| compound | space group | lab value | method | remark | result |
|---|---|---|---|---|---|
| rhombohedral ordered Mg0.4Cd0.6Te | R3m | Mg0.4Cd0.6Te (alloy, F-43m): band gap 2.35 eV (film, 5 K) | HSE06 | - | calculated smallest direct gap 1.99 eV |
| Ni3Te2 | P21/m | - | r²SCAN | - | net spin moment 0.00 Bohr magnetons per atom |
| double perovskite barium ytterbium niobate | - | - | r²SCAN | the magnetic order is undecided | net spin moment 0.10 Bohr magnetons per atom |
| behierite (tantalum borate) | - | - | r²SCAN | - | E_f -2.93 eV per atom |
| cubic Cu3TaSe4 (copper tantalum selenide) | P-43m | - | vdW-DF-cx | - | V/N 22.0 A^3/atom |
| orthorhombic Hf2NiCu intermetallic | Amm2 | - | GGA-PBE | - | net spin moment 0.00 Bohr magnetons per atom |
| RhPSe | Pca21 | - | HSE06 | - | calculated energy gap 1.72 eV |
| tetragonal FHfN | P4/nmm | - | GGA-PBE | - | calculated smallest direct gap 2.47 eV |